DFT results

DFT-PBE run on BaCd2P2 [P-3m1] (remark: without LO-TO splitting) finished: highest optical phonon frequency at Γ = 244 cm⁻¹ [experiment: highest zone-centre phonon 262 cm⁻¹ (powder, Raman)]